Ga (Cmce) by r2SCAN meta-GGA => density of states within about 0.2 eV of the Fermi level 0.183 states/eV per atom
K$_{2}$CuSb (Cmcm) by PBE+U => mean electron mass 0.21 m_e
Zn3Ge3P4Br4 (Imm2) by GGA-PBE => density 4.130 g/cm³, mean distance to the nearest neighbour 2.497 Å, lattice constant a 7.685 Å, lattice constant b 7.778 Å, lattice constant c 11.54 Å, mean distance from the Br site to its first shell of neighbours 2.905 Å
antifluorite Li$_{2}$Se, under biaxial strain of +1.5% in the (110) plane, other dimensions fixed by GGA-PBE => lowest optical phonon at the zone centre (negative if imaginary) 250.1 cm⁻¹, mean electronic relative permittivity 4.329, long-wavelength refractive index (mean over directions) 2.081
TaTiRu$_{2}$ (P4/mmm) by r2SCAN meta-GGA => lattice constant a 4.406 Å, lattice constant c 3.118 Å, density 11.82 g/cm³, mean distance to the nearest neighbour 2.699 Å, shortest distance from Ru to its first shell of neighbours 2.699 Å, longest distance from Ru to its first shell of neighbours 2.699 Å
In$_{2}$GaP$_{3}$ (Cm) by GGA-PBE => calculated smallest direct gap 0.799 eV
BSi$_{2}$N (Pmm2) by GGA-PBE => density of states within about 0.2 eV of the Fermi level 0.179 states/eV per atom, mean Fermi velocity 8.103 10⁵ m/s
La2HgPbSi2 (Imm2), -0.75% uniaxial strain along [100] by GGA-PBE => density of states within about 0.2 eV of the Fermi level 0.385 states/eV per atom
W3GaN (Pm-3m), -3.6% uniaxial strain along [001] by PET-OMat-S (machine-learned potential) => volume 13.7 Å³/atom
Li$_{3}$Ni$_{3}$TeO$_{8}$ (R$\bar{3}$m) by r2SCAN meta-GGA => largest spin moment on one atom 1.460 μB
Al3In (Pm-3m) by MACE-MPA-0 (machine-learned potential) (remark: without LO-TO splitting) => top optical phonon 219 cm-1
Hf$_{5}$NbN$_{6}$ (C2/m), under uniaxial strain of -1% in the [100] direction by MACE-MPA-0 (machine-learned potential) => volume 11.5 Å³/atom
B1 YAs by SevenNet-0 (machine-learned potential) => longitudinal speed of sound in a polycrystal 4.665 km/s, transverse speed of sound in a polycrystal 2.518 km/s, elastic Debye temperature 286.3 K
Ag$_{2}$BiO$_{3}$ (Pc), under +1.12% shear between [100] and [010] by GGA-PBEsol (remark: doubtful: it relaxed to a cell whose proportions differ from the given one's by over 8%) => mean electron mass 1.63 m_e
KHF2 (I4/mcm) by PET-OMat-S+D3(BJ) (machine-learned potential) => volume 13.6 Å³/atom; vs lab value: volume = 13.68 Å³/atom (diffraction)
FePt$_{2}$Ni (P4/mmm), under uniaxial strain of +1.2% in the [001] direction by MACE-MPA-0 (machine-learned potential) => volume 13.9 Å³/atom